Simulation summary

Task: estimate the PBEsol result for ZrNi4Ru in F-43m, no. 216.
Answer: V/N 12.4 Å³ per atom

When InTe (Fm-3m) is measured, the volume is 29.22 Å³/atom (diffraction).
Q: What does r2SCAN give for InTe in Fm-3m?
A: The V/N is 30.2 Å³ per atom.

Task: estimate the r2SCAN result for Sr3SCl4 in P3m1, no. 156.
Answer: V/N 31.0 Å³ per atom

In experiments on Na3BO3 (P21/c), the volume is 12.18 Å³/atom (diffraction).
Q: What does r2SCAN give for trisodium borate in P6_3/m, no. 176?
A: The V/N is 12.1 Å³ per atom.